Calculated properties

[r2SCAN+rVV10] ThCl2 (R-3m): average volume per atom = 25.9 Å³ per atom
[r2SCAN+rVV10] Ba2AgF6 (I4/mmm): average volume per atom = 15.8 Å³ per atom
[r2SCAN meta-GGA] hexagonal Na-Mg-Sn compound Na2MgSn (#194): average volume per atom = 27.6 Å³ per atom; vs experiment: volume = 27.85 Å³/atom (293 K, diffraction)
[rev-vdW-DF2] trigonal Ge2Te3Br4 (#164): average volume per atom = 31.4 Å³ per atom
[r2SCAN meta-GGA] tetragonal Zr-Cd compound Zr3Cd (#123): average volume per atom = 22.6 Å³ per atom
[HSE06+D3] orthorhombic AgHgNO3 (#44): average volume per atom = 17.8 Å³ per atom
[r2SCAN meta-GGA] monoclinic ordered Zr0.5Ti0.5S2 (#10): average volume per atom = 22.1 Å³ per atom
[r2SCAN meta-GGA] KBS2O8 (P4/ncc): average volume per atom = 12.6 Å³ per atom
[r2SCAN meta-GGA] hexagonal cesium yttrium zinc telluride CsY3Zn4Te2 (#194): average volume per atom = 27.7 Å³ per atom
[r2SCAN+rVV10] monoclinic BeSn2OF4 (#12): average volume per atom = 13.7 Å³ per atom
[r2SCAN meta-GGA] SmTh (Fd-3m): average volume per atom = 32.6 Å³ per atom
[r2SCAN+rVV10] Li2NbOCl4 (C2/m): average volume per atom = 18.9 Å³ per atom